First-principles data

| crystal | space group | system | theory | result | lab value |
|---|---|---|---|---|---|
| rhombohedral BaCa2LaAg4 | R-3m | - | HSEsol | density of states within about 0.4 eV of the Fermi level 0.592 states/eV per atom | - |
| orthorhombic Ba2CuO3 | Immm | - | r2SCAN meta-GGA | density of states within about 0.4 eV of the Fermi level 0.125 states/eV per atom | - |
| trigonal Ru2Ni5Ge2Si2 | P3m1 | - | optB86b-vdW | density of states within about 0.4 eV of the Fermi level 0.588 states/eV per atom | - |
| cubic CrPt7 | Fm-3m | - | r2SCAN meta-GGA | density of states within about 0.4 eV of the Fermi level 1.240 states/eV per atom; spin polarisation near the Fermi level 23.41 %; shear modulus (Hill average) 70.25 GPa; Young's modulus (Hill average) 192.9 GPa; elastic constant C11 325.1 GPa; elastic constant C12 216.7 GPa | - |
| orthorhombic IrRuRh4Ni2Al8 | Imm2 | - | optB86b-vdW | density of states within about 0.4 eV of the Fermi level 0.378 states/eV per atom | - |
| tetragonal VAu | P4/nmm | neutral C at an interstitial site, 32-atom supercell | r²SCAN+D3(BJ) | density of states within about 0.4 eV of the Fermi level 0.652 states/eV per atom; spin polarisation near the Fermi level 13.43 %; net spin moment of the cell 14.6 μB; largest spin moment on one atom 0.910 μB | - |
| tetragonal KCu4S3 | P4/mmm | Ba on the K site, site fraction 1/4 | GAM | density of states within about 0.4 eV of the Fermi level 0.460 states/eV per atom | - |
| inverse perovskite Ca3TlN | - | - | r²SCAN+SOC | density of states within about 0.4 eV of the Fermi level 0.594 states/eV per atom | - |
| orthorhombic HfCrCo | Amm2 | Fe on the Co site (next to 2 Co, 4 Cr and 6 Hf), site fraction 1/12 | r²SCAN+rVV10 | density of states within about 0.4 eV of the Fermi level 1.005 states/eV per atom | - |
| orthorhombic ordered Mg0.5Cd0.5S0.75Te0.25 | Cmmm | neutral Te vacancy, 32-atom supercell | DFT (PBEsol) | density of states within about 0.4 eV of the Fermi level 0.110 states/eV per atom | - |
| L10 CoPt | P4/mmm | - | DFT (PBEsol) | density of states within about 0.4 eV of the Fermi level 1.171 states/eV per atom; spin polarisation near the Fermi level -53.83 %; largest spin moment on one atom 1.864 μB | ordered moment = 1.7 μB (for Co, on a powder) |
| Hf3NbS8 | P-3m1 | - | r²SCAN+D3(BJ) | density of states within about 0.4 eV of the Fermi level 0.203 states/eV per atom | - |